First-principles data

We ran DFT-PBEsol on WVN [R3m] and found that its ρ0λ averaged over transport directions is 9.030 10⁻¹⁶ Ω m², its basal-plane resistivity scaling figure of merit (ρ0λ) is 9.166 10⁻¹⁶ Ω m², its c-axis resistivity–mean free path product is 8.769 10⁻¹⁶ Ω m², its isotropic Poisson ratio (VRH) is 0.357, its polycrystalline P-wave velocity is 6.015 km s⁻¹ and its vt (polycrystal) is 2.836 km s⁻¹.
When ClHPb [P4/nmm, #129] (keeping the PbFCl lattice) is calculated with GLLB-SC, the electron effective mass is 0.34 m₀.
We ran PET-OMAD-S (machine-learned potential) on K4P2Zn [R-3m, #166] and found that its atomic volume is 33.2 Å³ per atom. In the lab, it shows a volume of 34.53 Å³/atom (diffraction).
We ran DFT-r2SCAN on N3VW2 [P-6m2, #187] and found that its stiffness matrix element C33 is 795.4 GPa, its stiffness matrix element C44 is 170.1 GPa, its isotropic Poisson ratio (VRH) is 0.260, its polycrystalline P-wave velocity is 7.106 km s⁻¹, its vt (polycrystal) is 4.049 km s⁻¹ and its Debye temperature derived from elastic moduli is 629.0 K.
We ran PET-OMAD-S (machine-learned potential) on Ni2RuAl3 [P-3m1] and found that its highest phonon frequency at q = 0 for the cell used in the calculation is 360.1 1/cm and its mixing enthalpy with respect to Pm-3m RuAl and Pm-3m NiAl is -1.882 meV atom⁻¹.
When Li2N2Zr [P-3m1, #164] (+1.6% isotropic strain within the (0001) plane) is calculated with DFT-PBEsol, the atomic volume is 10.2 Å³ per atom.
We ran DFT (LDA) on rock salt ClLi (-3% isotropic strain within the (110) plane) and found that its atomic volume is 14.8 Å³ per atom. As measured, unstrained ClLi (Fm-3m) has a volume of 17.00 Å³/atom (diffraction).
When KF [Fm-3m] (at 15 GPa) is calculated with PET-OMAD-S (machine-learned potential), the isotropic shear modulus μ (Hill approximation) is 21.94 GPa, the modulus of elasticity (Hill average) is 61.21 GPa, the stiffness matrix element C11 is 219.5 GPa, the stiffness matrix element C12 is 35.92 GPa, the stiffness matrix element C44 is 3.21 GPa and the isotropic Poisson ratio (VRH) is 0.395. Experimentally, KF (Fm-3m) at ambient pressure has a shear modulus of 16 GPa and a Poisson's ratio of 0.28. Experimentally, KF (NaCl structure, Fm-3m) at ambient pressure has a Young's modulus of 42.58 GPa (polycrystal, 298 K, Voigt-Reuss-Hill average of single-crystal constants, from single-crystal elastic constants) and a C12 of 14.6 GPa (single crystal, 298 K, adiabatic, ultrasonic). Experimentally, KF (NaCl type, Fm-3m) at ambient pressure has a C11 of 65.6 GPa (single crystal, 298 K). Experimentally, KF (rock salt, Fm-3m) at ambient pressure has a C44 of 12.8 GPa (single crystal).
We ran vdW-DF-cx on fcc H2V and found that its calculated E_gap is 0.00 eV.
We ran DFT-r2SCAN on O3-CoNaO2 (+1% isotropic strain within the (0001) plane) and found that its strain energy Es is 2.197 meV atom⁻¹ and its direction-averaged in-plane stress σip (positive for tension) is 3.901 GPa.
We ran DFT-PBE on gamma-TiAl [P4/mmm] (at 4 GPa) (remark: without LO-TO splitting) and found that its maximum zone-center phonon frequency (no LO-TO splitting) is 319 1/cm.
We ran DFT-PBEsol on Ag2AlGaTe4 [I-4] and found that its incompressibility is 50 GPa.
We ran B3LYP on Li3As [P63/mmc] (+1% uniaxial strain along [0001]) and found that its calculated E_gap is 1.87 eV.
We ran DFT-r2SCAN on 6H-CSi [P63mc, #186] (uniaxial strain ε = +1.5% along [0001]) (remark: doubtful) and found that its electron effective mass is 0.61 m₀. In the lab, unstrained CSi (6H, P63mc) shows an electron mass of 0.61 m_e.
We ran DFT-PBEsol on beta-N3Na (at 6 GPa) and found that its change in cell volume is -15.74 %.
When alpha-GeTe (at 2 GPa) is calculated with HSE06@PBE, the calculated smallest direct gap is 0.845 eV.
We ran DFT (LDA) on AlHfNi2 [Fm-3m, #225] (keeping the HfPd2Al lattice) and found that its calculated E_gap is 0.00 eV. Experimentally, unstrained AlHfNi2 (Fm-3m) has a band gap of 0 eV (a metal, no gap).
When InS2Ta [P-6m2, #187] is calculated with DFT-r2SCAN, the lattice parameter a is 3.309 angstrom, the cell parameter along the c axis is 8.820 angstrom, the calculated density is 7.146 g/cm³ and the ⟨dNN⟩ is 2.562 angstrom.
We ran DFT (LDA) on LaLuV2O8 [I-4m2] and found that its atomic volume is 13.3 Å³ per atom.
We ran HSE06@PBE on cristobalite-type BPO4 [I-4] (at 16 GPa) and found that its calculated smallest direct gap is 10.62 eV.
When B2 MgY [Pm-3m, #221] (+2.4% strain along the [110] axis, no transverse cell relaxation) is calculated with DFT-PBEsol, the frequency of the lowest Γ-point optical mode (negative values denote imaginary frequencies) is 212.6 1/cm, the e-ph coupling constant is 0.511 and the electron mean free path at 300 K is 2.759 nm.
We ran MACE-MPA-0 (machine-learned potential) on AgAlTi [I4mm, #107] and found that its stiffness matrix element C44 is 85.72 GPa, its isotropic Poisson ratio (VRH) is 0.299, its polycrystalline P-wave velocity is 5.516 km s⁻¹, its vt (polycrystal) is 2.955 km s⁻¹ and its Debye temperature derived from elastic moduli is 386.5 K.
We ran TPSS on AlIn2N4Sc [I-4m2, #119] and found that its harmonic average of the effective mass of holes over crystal directions is 0.828 m₀.
We ran HSEsol on rock salt BaTe (uniaxial strain ε = +0.75% along [110]) and found that its calculated smallest direct gap is 2.584 eV.